According to HSE06, ScNbO4 (space group Cmmm) (+0.8% uniaxial strain along [100]) has a calculated min. direct gap of 3.721 eV and a hole effective mass m$_{h}$* harmonically averaged over directions of 1.968 m₀. In the lab, unstrained ScNbO4 (monoclinic wolframite-type, P2/c) shows a band gap of 4.8 eV (powder, UV-vis diffuse reflectance). According to r²SCAN, AlCa$_{2}$Pt$_{2}$ (space group Immm) (-1.5% uniaxial strain along [001]) has a distance from Al to its farthest first-shell neighbor of 2.527 angstrom and an average lateral strain of 0.325 %. At the evGW0@r2SCAN level, Cd$_{2}$Hg$_{2}$S$_{2}$Se$_{3}$Zn (space group Cm) (-1% biaxial strain in the (100) plane) shows a calculated min. direct gap of 0.858 eV. According to GGA-PBEsol, In$_{3}$N$_{2}$Sb (space group P31m) has an average DOS within approximately ±0.4 eV of the Fermi level of 0.224 states/eV per atom. According to PET-MAD-S 1.6 (machine-learned potential), Mg4CdS3Se2 (space group R3m) has a lowest Γ-point phonon frequency excluding acoustic modes (imaginary reported as negative) of 60.31 cm⁻¹. At the GGA-PBEsol level, PtSr$_{2}$Zn (space group R3m) shows a V/N of 32.0 Å^3/atom. At the r2SCAN+D3(BJ) level, C$_{11}$H$_{6}$ClO$_{3}$P (space group P$\bar{1}$) (at 1.5 GPa) shows a calculated min. direct gap of 2.610 eV. According to r²SCAN, Ag$_{2}$Pd$_{5}$Te (space group I4mm) (+2.4% uniaxial strain along [001]) has a length of lattice vector a of 6.664 angstrom, a c lattice constant of 5.973 angstrom, a density ρ of 10.96 g/cm3, a mean nearest-neighbour distance of 2.676 angstrom, a shortest Ag nearest-neighbour distance of 2.790 angstrom and a distance from Ag to its farthest first-shell neighbor of 2.987 angstrom. At the OFR2 level, NbS$_{2}$ (niobium disulphide) (space group P6$_{3}$/mmc) (-1% uniaxial strain along [11-20]) shows an average DOS within approximately ±0.4 eV of the Fermi level of 0.588 states/eV per atom. According to GGA-PBEsol, B$_{4}$Mo$_{3}$V (space group Pm) has a V/N of 9.9 Å^3/atom. At the MACE-MPA-0 (machine-learned potential) level, Au$_{3}$MoTe$_{4}$ (space group P$\bar{4}$3m) (remark: without LO-TO splitting) shows a highest Γ-point phonon frequency of 162 cm⁻¹. According to GGA-PBEsol, FeSe (iron(II) selenide) (space group P6$_{3}$/mmc) has a V/N of 14.8 Å^3/atom. Measurements on FeSe (P63/mmc) find a volume of 17.06 Å³/atom (diffraction). At the HSE06 level, Al$_{6}$C$_{3}$N$_{2}$ (space group R$\bar{3}$m) (+0.5% uniaxial strain along [1-100]) shows a calculated band-gap energy of 0.32 eV. According to GGA-PBEsol, CaLu$_{3}$Se$_{4}$ (space group Cmmm) (on the lattice of CaLa3Se4) has an average DOS within approximately ±0.2 eV of the Fermi level of 0.549 states/eV per atom, a Voigt–Reuss–Hill shear modulus of 16.02 GPa, an aggregate Young's modulus Y (VRH) of 39.66 GPa, a ν$_{H}$ of 0.237, a polycrystalline longitudinal sound velocity of 2.611 km/s and a transverse acoustic velocity v$_{T}$ in polycrystalline form of 1.532 km/s. According to GGA-PBEsol, Hf2AlC (space group P63/mmc) (on the lattice of Ta2AlC) has an average DOS within approximately ±0.2 eV of the Fermi level of 0.378 states/eV per atom, a Voigt–Reuss–Hill shear modulus of 137.0 GPa, an aggregate Young's modulus Y (VRH) of 345.9 GPa, a single-crystal elastic constant C11 of 415.9 GPa, a single-crystal elastic constant C12 of 136.2 GPa and a single-crystal elastic constant C13 of 171.1 GPa. According to rigid-ion Morse (force field), pseudobrookite-type magnesium dititanate has a V/N of 11.7 Å^3/atom. In experiments on it, the volume is 11.37 Å³/atom (diffraction).